{"formula": "NbSr₆O₈", "sg": "Fm3̄m, no. 225", "xc": "DFT (r2SCAN)", "near-Fermi-level density of states (DOS, window half-width ≈ 0.4 eV) [states/eV per atom]": 0.439}
{"formula": "ordered MgIn₄.₅Ga₀.₅", "sg": "P4/mmm, no. 123", "case": "neutral Mgᵢ, periodic cell with 24 atoms", "xc": "hybrid DFT (HSE06)", "near-Fermi-level density of states (DOS, window half-width ≈ 0.4 eV) [states/eV per atom]": 0.339}
{"formula": "PdTa₂S₆", "sg": "C2/m, no. 12", "case": "Ge_S (site 3 of 3), site fraction 1/18", "xc": "DFT-LDA", "near-Fermi-level density of states (DOS, window half-width ≈ 0.4 eV) [states/eV per atom]": 0.228}
{"formula": "Nb₃B₂", "sg": "P4/mbm, no. 127", "case": "Mo_Nb (6-fold site), site fraction 1/18", "xc": "r²SCAN+SOC", "near-Fermi-level density of states (DOS, window half-width ≈ 0.4 eV) [states/eV per atom]": 0.281}
{"formula": "ThSi2-type YSi2", "sg": "I41/amd", "case": "Ge substituting for Si, 1 in 20", "xc": "HISS", "near-Fermi-level density of states (DOS, window half-width ≈ 0.4 eV) [states/eV per atom]": 0.334}
{"formula": "Al₃Ag₄MgCa₂", "sg": "P4̄m2, no. 115", "case": "Ga_Mg, site fraction 1/4", "xc": "DFT (r2SCAN)", "near-Fermi-level density of states (DOS, window half-width ≈ 0.4 eV) [states/eV per atom]": 0.484}
{"formula": "HfCu2Al", "sg": "P63/mmc", "case": "Ge substituting for Al, 1 in 8", "xc": "DFT (PBEsol)", "near-Fermi-level density of states (DOS, window half-width ≈ 0.4 eV) [states/eV per atom]": 0.343}
{"formula": "Rh₅PtCr₂", "sg": "P4/mmm, no. 123", "case": "distant dopant pair", "xc": "MS2", "near-Fermi-level density of states (DOS, window half-width ≈ 0.4 eV) [states/eV per atom]": 0.870, "spin polarization near EF [%]": 27.36, "total spin magnetic moment of the cell [μ_B]": 6.921, "max. atomic spin moment ms [μ_B]": 2.301}
{"formula": "VNbZrHfN₄", "sg": "P1, no. 1", "xc": "DFT (r2SCAN)", "near-Fermi-level density of states (DOS, window half-width ≈ 0.4 eV) [states/eV per atom]": 0.248, "energy of mixing ΔE_mix (reference states: Hf₂NbVN₄ and Zr₂NbVN₄, both in space group Cm) [meV per atom]": -0.101}
{"formula": "Bi₂CuPd₉", "sg": "P4/mmm, no. 123", "case": "Ni_Pd (site 4 of 4), site fraction 1/18", "xc": "hybrid DFT (HSE06)", "near-Fermi-level density of states (DOS, window half-width ≈ 0.4 eV) [states/eV per atom]": 0.342, "spin polarization near EF [%]": -2.35, "total spin magnetic moment of the cell [μ_B]": 1.081, "max. atomic spin moment ms [μ_B]": 0.968}
{"formula": "Sc3Te4", "sg": "Pbam", "case": "neutral Te interstitial, 28-atom cell", "xc": "DFT (PBEsol)", "near-Fermi-level density of states (DOS, window half-width ≈ 0.4 eV) [states/eV per atom]": 0.321}
{"formula": "Ag3Cu4", "sg": "I4mm", "case": "Zn substituting for Cu (site 2 of 4), 12.5% Zn", "xc": "DFT-LDA", "near-Fermi-level density of states (DOS, window half-width ≈ 0.4 eV) [states/eV per atom]": 0.291}
{"formula": "Cu₂Ni₂Co₃Ru", "sg": "P1̄, no. 2", "xc": "vdW-DF2", "near-Fermi-level density of states (DOS, window half-width ≈ 0.4 eV) [states/eV per atom]": 1.386, "spin polarization near EF [%]": -35.93, "max. atomic spin moment ms [μ_B]": 1.417}
{"formula": "TiHf₂Te₆", "case": "neutral V_Hf in a sheet, periodic cell with 27 atoms", "xc": "DFT (PBEsol)", "remark": "doubtful", "near-Fermi-level density of states (DOS, window half-width ≈ 0.4 eV) [states/eV per atom]": 0.450}
{"formula": "Al₃CuTi₂", "sg": "R3̄m, no. 166", "xc": "HISS", "near-Fermi-level density of states (DOS, window half-width ≈ 0.4 eV) [states/eV per atom]": 0.557}
{"formula": "Mn₃N₂ (manganese(II) nitride)", "sg": "I4/mmm, no. 139", "xc": "DFT (r2SCAN)", "near-Fermi-level density of states (DOS, window half-width ≈ 0.4 eV) [states/eV per atom]": 0.304, "max. atomic spin moment ms [μ_B]": 3.541, "expt.": "ordered moment = 3.4 μB (for Mn, 11 K, neutron powder diffraction)"}